Calculated properties

1. Sc5SiSe4S [C2/m, monoclinic]: DFT-PBEsol DOS near E_F (about ±0.4 eV) 0.234 states/eV per atom, E_mix (ref. Sc5SiSe5 and Sc5SiS5, both C2/m) 4.710 meV/atom
2. Ga2Al4N3As3 [P3m1, trigonal], Se_As center (next to 1 Al and 3 Ga), substituted fraction x = 1/9: HSE12s DOS near E_F (about ±0.4 eV) 0.095 states/eV per atom
3. U3As4 [I-43d, cubic]: DFT (LDA) DOS near E_F (about ±0.4 eV) 2.345 states/eV per atom, degree of spin polarisation around E_F 69.07 %, max. atomic spin moment m_s 1.672 μB [measured: ordered moment 1.85 μB (single crystal, for U, 4 K, magnetisation along the [111] easy axis)]
4. Pt4S4Se3Te [Pm, monoclinic], V_S^{×} center (site 3 of 4), 24-atom host supercell: HISS DOS near E_F (about ±0.4 eV) 0.174 states/eV per atom
5. VSnS2Se2 [P-3m1, trigonal], Bi_Sn center, substituted fraction x = 1/4: mBEEF DOS near E_F (about ±0.4 eV) 0.386 states/eV per atom, degree of spin polarisation around E_F 62.77 %, total magnetization of the cell 4.047 μB, max. atomic spin moment m_s 1.580 μB
6. V8Ru [I4/mmm, tetragonal], Nb_V center (next to 2 Ru and 6 V), substituted fraction x = 1/24: r²SCAN-L DOS near E_F (about ±0.4 eV) 1.224 states/eV per atom
7. Ca3InO [Pm-3m, cubic], Na_Ca center, 16.7% Na doping: DFT-PBEsol DOS near E_F (about ±0.4 eV) 0.496 states/eV per atom
8. orthorhombic TiNiSi [Pnma, orthorhombic], Ni_Ti^{×} center, 24-atom host supercell: SOGGA DOS near E_F (about ±0.4 eV) 0.681 states/eV per atom
9. Zr2NbSi2 [P4/mbm, tetragonal], Nb_Zr^{×} center, 30-atom host supercell: DFT-HSE06 DOS near E_F (about ±0.4 eV) 0.344 states/eV per atom
10. BaY2S3 [P-3m1], Ta substituting for Y, 1 in 8: r²SCAN+SOC DOS near E_F (about ±0.4 eV) 0.373 states/eV per atom
11. Cr2Te2BrI, Pb_Cr center (next to 2 Br and 4 Te) in a sheet, substituted fraction x = 1/12: optPBE-vdW DOS near E_F (about ±0.4 eV) 0.311 states/eV per atom, degree of spin polarisation around E_F 64.06 %, total magnetization of the cell 32.38 μB, max. atomic spin moment m_s 2.985 μB
12. Y2Pt4InGa3 [P-4m2], neutral Pt vacancy (site 3 of 3), 30-atom cell: TM DOS near E_F (about ±0.4 eV) 0.498 states/eV per atom
13. Ag2Cu3NiSn2 [Pmm2], neutral Ni-on-Cu antisite (next to 4 Ag, 4 Cu and 4 Sn), 32-atom cell: DFT-HSE06 DOS near E_F (about ±0.4 eV) 0.284 states/eV per atom
14. NbWTi2C4 [R-3m]: mTASK DOS near E_F (about ±0.4 eV) 0.303 states/eV per atom
15. anti-CdI2-type Ti2O: GFN1-xTB (tight binding) DOS near E_F (about ±0.4 eV) 2.714 states/eV per atom
16. ZrTi3NbN5 [R3m, rhombohedral], V_Ti^{×} center (site 3 of 3), 40-atom host supercell: DFT-r2SCAN (remark: doubtful: the cells may differ in a second way, such as a distortion that only some of them made, so their differences needn't come from the stated change) DOS near E_F (about ±0.4 eV) 0.362 states/eV per atom
17. WMo2C3 [P-62m, hexagonal], N_C center, substituted fraction x = 1/18: DFT-r2SCAN DOS near E_F (about ±0.4 eV) 0.164 states/eV per atom
18. α-SnO, Ag_Sn center, substituted fraction x = 1/16: r²SCAN+rVV10 DOS near E_F (about ±0.4 eV) 0.095 states/eV per atom
19. Ni3CuAl2 [P4/mmm], neutral Ni-on-Cu antisite, 24-atom cell: BLYP (remark: doubtful: the average over energy may be far from the value at the Fermi level itself, and can even change the other way) DOS near E_F (about ±0.4 eV) 0.551 states/eV per atom
20. Ti3Pd5 [Ibam, orthorhombic]: r²SCAN+D3(BJ)-ATM DOS near E_F (about ±0.4 eV) 0.705 states/eV per atom
21. TiIrCo6 [P4/mmm], neutral Co vacancy (next to 8 Co and 4 Ti), 32-atom cell: DFT-r2SCAN (remark: doubtful) DOS near E_F (about ±0.4 eV) 0.824 states/eV per atom, degree of spin polarisation around E_F -52.86 %, total magnetization of the cell 38.37 μB, max. atomic spin moment m_s 1.897 μB
22. Nb2GaB [P63/mmc]: DFT-PBEsol DOS near E_F (about ±0.4 eV) 0.303 states/eV per atom
23. ZrSnSe4 [Pmn21]: optB88-vdW DOS near E_F (about ±0.4 eV) 0.363 states/eV per atom
24. ZrMn6GaGe5 [P-6m2, hexagonal], Si_Ge center (site 4 of 4), substituted fraction x = 1/15: optB88-vdW DOS near E_F (about ±0.4 eV) 0.639 states/eV per atom, degree of spin polarisation around E_F 21.84 %, total magnetization of the cell 34.59 μB, max. atomic spin moment m_s 2.065 μB